Simulation summary

ScZnInO4 [R3m], Sn substituting for Sc, 1 in 4 by PBE -> unit cell dimension a 3.474 Å, lattice parameter c 26.80 Å, mean distance between the dopant and its 5 nearest neighbours 2.061 Å, volume change per atom 1.882 %
Ga<sub>3</sub>Sn [Cm, no. 8] by PBE -> minimum atomic pair distance r<sub>min</sub> 2.555 Å
CoRu [P4/mmm, no. 123], (110) facet, 3.6-Å-thick slab by PBEsol -> average nearest-neighbor distance ⟨d<sub>NN</sub>⟩ 2.386 Å, vertical distance between the film's topmost and bottommost nuclei 1.690 Å, minimum atomic pair distance r<sub>min</sub> 2.363 Å
Hf<sub>5</sub>TiN<sub>6</sub> [P-3m1, no. 164] by PET-OMat-S (machine-learned potential) -> Hill-averaged shear modulus G<sub>H</sub> 142.3 GPa, E<sub>VRH</sub> 359.1 GPa, C11 428.3 GPa, C12 147.8 GPa, C13 175.5 GPa, C33 406.9 GPa
Al<sub>2</sub>Cu [P-3m1, no. 164], V<sub>Al</sub><sup>0</sup> defect, Cu-rich case, periodic cell with 27 atoms by SevenNet-0 (machine-learned potential) -> defect formation enthalpy ΔH<sub>f</sub> 0.5 eV
Pb<sub>2</sub>Si<sub>4</sub>C<sub>3</sub>Ge<sub>3</sub> [Cm, no. 8] by PBEsol -> density of states N(E) averaged over approximately E<sub>F</sub> ± 0.4 eV 0.188 states/eV per atom
Bi<sub>2</sub>SeTe<sub>2</sub> [R3m, no. 160], nanosheet, 1-layer-thick film by HSE06 -> calculated VBM–CBM gap 1.6 eV [observed: bulk Bi2SeTe2 (R-3m): band gap = 0.3 eV]
γ-MoC [P-6m2, no. 187], (11-20) facet, 10.2-Å-thick slab by PBE -> density of states N(E) averaged over approximately E<sub>F</sub> ± 0.2 eV 0.452 states/eV per atom
delta′-NbN [P63/mmc] by r²SCAN+rVV10 -> volume 11 Å^3/atom [observed: volume = 10.55 Å³/atom (diffraction)]
hexagonal La2O3 [P-3m1] by PBEsol -> unit cell dimension a 3.905 Å, lattice parameter c 6.036 Å, ρ<sub>calc</sub> 6.788 g/cc, average nearest-neighbor distance ⟨d<sub>NN</sub>⟩ 2.418 Å, mean separation ⟨d⟩ between lanthanum and its 7 closest neighbors 2.508 Å [observed: a = 3.937, c = 6.132 Å (P-3m1 lanthanum oxide, powder XRD), density = 6.51 g/cm³ (approximate)]
MgYRu [Cmcm, no. 63], (010) facet, 9.1-Å-thick slab by PET-OMAD-S (machine-learned potential) -> specific surface energy 1.2 J m⁻²
rhombohedral MoS<sub>2</sub>, nanosheet, 2 ML by LDA (remark: doubtful) -> valence band maximum below the vacuum level 5.6 eV [observed: MoS2 (2H monolayer, P63/mmc): ionisation energy = 6.02 eV (monolayer, UPS)]
TiN, (001) facet, 18.9-Å-thick slab by LDA -> work function Φ 3.3 eV [observed: TiN (Fm-3m): work function = 4.5 eV]
TiPtGe<sub>2</sub> [Pmn2<sub>1</sub>, no. 31], (100) facet, 3.7-Å-thick slab by r2SCAN (remark: doubtful: it includes the strain energy of another functional's geometry) -> specific surface energy 1.3 J m⁻²
IrPt<sub>2</sub> [Immm, no. 71], (001) facet, 16.7-Å-thick slab by PBE -> specific surface energy 1.9 J m⁻²
B2 PdAl, (110) facet, 10.9-Å-thick slab by PBEsol -> density of states N(E) averaged over approximately E<sub>F</sub> ± 0.2 eV 0.359 states/eV per atom